Simulation summary

Compound; Space group; System; Theory; Result; expt.
B2 TiCo; Pm-3m; -; r²SCANh; bulk modulus B 156 GPa; bulk modulus 154 GPa
CsSc(SeO3)2; Pnma; -; r2SCAN; calculated Eg 4.76 eV; optical gap 5.2 eV (298 K, UV-vis diffuse reflectance)
tetradymite-type Sb2Te2Se; -; -; BEEF-vdW; E_f -0.18 eV atom⁻¹; -
tetragonal Cr5Ge3; I4/mcm; -; BEEF-vdW, with its ensemble's spread; E_f 0.04 eV atom⁻¹; -
ZnSc2S4 thiospinel; -; -; HSE06+D3; calculated minimum vertical gap between the valence and conduction bands 1.51 eV; band gap 2.07 eV (powder, diffuse reflectance)
cubic potassium tantalum oxide; -; -; HSE06+D3; "C33 497 GPa; C44 111 GPa; C66 111 GPa"; C44 109 GPa (at room temperature)
Tl3PS4; Pnma; -; PBEsol; "unit-cell parameter a 8.737 Å; cell length b 10.640 Å; lattice constant c 8.949 Å"; a = 8.733, b = 10.849, c = 8.959 Å (diffraction, on the paper's own axes)
CsCl-type thallous iodide; -; -; revTPSS; calculated Eg 1.65 eV; TlI (Cmcm): band gap 2.87 eV (single crystal, 2 K, polarised reflectance)
hcp elemental terbium; -; -; PBE+D3; "C33 85.9 GPa; C44 22.4 GPa; C66 25.6 GPa"; C33 73.3 GPa (295 K, measured values compiled by Hearmon), C44 21.8 GPa (hexagonal, single crystal, 298 K)
orthorhombic EuGa2Se4; Fddd; -; vdW-DF2; spin moment per Eu atom 6.85 μ_B; -
monoclinic Tl2CeP2S7; P21/c; -; rev-vdW-DF2; spin moment per Ce atom 0.95 μ_B; -
orthorhombic ZrGeTe4; Cmc21; -; HSE06+D3; "unit-cell parameter a 3.932 Å; cell length b 15.402 Å; lattice constant c 10.802 Å"; a = 3.986, b = 15.95, c = 11.021 Å (orthorhombic layered, single crystal XRD, on the paper's own axes)
NaSi3BO8; P-1; -; PBE0; E_f -2.77 eV atom⁻¹; -
orthorhombic CsCdAuS2; Cmme; after r2SCAN+rVV10 structural relaxation; QSGW with the vertex; calculated Eg 3.94 eV; CsCdAuS2 (orthorhombic): band gap 3.06 eV
filled skutterudite CaFe4Sb12; -; -; LDA; "longitudinal velocity of sound 4.69 km/s; transverse acoustic velocity 2.62 km/s; Debye characteristic temperature 309 K"; -
rock-salt calcium monotelluride; -; after r2SCAN+rVV10 structural relaxation; DD-RSH-CAM with spin-orbit coupling; calculated minimum vertical gap between the valence and conduction bands 3.73 eV; -